PBEsol+SOC gives AuIn2 (Fm-3m) (+0.8% uniaxial strain along [111]) a lowest Γ-point phonon frequency excluding acoustic modes (imaginary reported as negative) of 117.8 cm⁻¹.
r²SCAN predicts that rhombohedral ZnCd5S3Se3 (R3) has a lowest Γ-point phonon frequency excluding acoustic modes (imaginary reported as negative) of 39.66 cm⁻¹.
r2SCAN+D3(BJ) gives In3GaSe3S (R3m) (+4.5% shear strain between [1-100] and [0001]) a lowest Γ-point phonon frequency excluding acoustic modes (imaginary reported as negative) of 11.78 cm⁻¹.
r²SCAN predicts that YScIn2N4 (C2/m) has a lowest Γ-point phonon frequency excluding acoustic modes (imaginary reported as negative) of 121.1 cm⁻¹, an orientation-averaged phonon thermal conductivity at 300 K of 8.226 W m⁻¹ K⁻¹ and an orientation-averaged phonon thermal conductivity at 300 K for isotopically pure material of 8.230 W m⁻¹ K⁻¹.
PBEsol predicts that trigonal Cd2B (P-3m1) (with the lattice vectors of Mg2B) has a lowest Γ-point phonon frequency excluding acoustic modes (imaginary reported as negative) of 32.09 cm⁻¹.
PBEsol predicts that L12 Pd3Sn (Pm-3m) (+1.2% biaxial strain in the (001) plane) has a lowest Γ-point phonon frequency excluding acoustic modes (imaginary reported as negative) of 106.5 cm⁻¹.
PBEsol predicts that Ti3AlCN (P-3m1) has a lowest Γ-point phonon frequency excluding acoustic modes (imaginary reported as negative) of 79.51 cm⁻¹, a phonon-limited in-plane resistivity ρ_ab at 300 K of 28.39 μΩ cm, a phonon-limited electrical resistivity ρ_c at 300 K of 151.1 μΩ cm, a λ_ep of 0.304 and an electron mean free path at 300 K of 7.463 nm. In the lab, Ti3AlCN (312 MAX phase, P63/mmc) shows a resistivity of 40 μΩ cm (300 K). In the lab, Ti3AlCN (alloy, P63/mmc) shows a resistivity of 40 μΩ cm (300 K).
PBEsol predicts that cubic VAg3Te4 (P-43m) (+2% equibiaxial strain in (110)) has a lowest Γ-point phonon frequency excluding acoustic modes (imaginary reported as negative) of 36.37 cm⁻¹.
r²SCAN gives orthorhombic Rh4Eu2AsP3 (Amm2) a lowest Γ-point phonon frequency excluding acoustic modes (imaginary reported as negative) of 96.89 cm⁻¹.
HSE06 predicts that wurtzite cadmium telluride (P63mc) has a lowest Γ-point phonon frequency excluding acoustic modes (imaginary reported as negative) of 30.33 cm⁻¹.
SevenNet-0 (machine-learned potential) gives tetragonal GaCd2CuTe4 (I-42m) a lowest Γ-point phonon frequency excluding acoustic modes (imaginary reported as negative) of 40.17 cm⁻¹.
HSE06 gives orthorhombic Ni6CuNb (Cmmm) a lowest Γ-point phonon frequency excluding acoustic modes (imaginary reported as negative) of 56.89 cm⁻¹.
CHGNet 0.3.0 (machine-learned potential) predicts that orthorhombic Mn2Ba3O5 (Immm) (with the lattice vectors of Ba3Cu2O5) has a lowest Γ-point phonon frequency excluding acoustic modes (imaginary reported as negative) of -58.46 cm⁻¹.
PBEsol gives tetragonal InLaAl2Si (I4mm) a lowest Γ-point phonon frequency excluding acoustic modes (imaginary reported as negative) of 85.65 cm⁻¹, a phonon-limited in-plane resistivity ρ_ab at 300 K of 37.49 μΩ cm, a phonon-limited electrical resistivity ρ_c at 300 K of 26.42 μΩ cm, a λ_ep of 0.605 and an electron mean free path at 300 K of 5.301 nm.
r²SCAN predicts that Pb2CdS2Se (P3m1) has a lowest Γ-point phonon frequency excluding acoustic modes (imaginary reported as negative) of 44.48 cm⁻¹.
rVV10 predicts that CaMgSbCl (R-3m) has a lowest Γ-point phonon frequency excluding acoustic modes (imaginary reported as negative) of 60.82 cm⁻¹.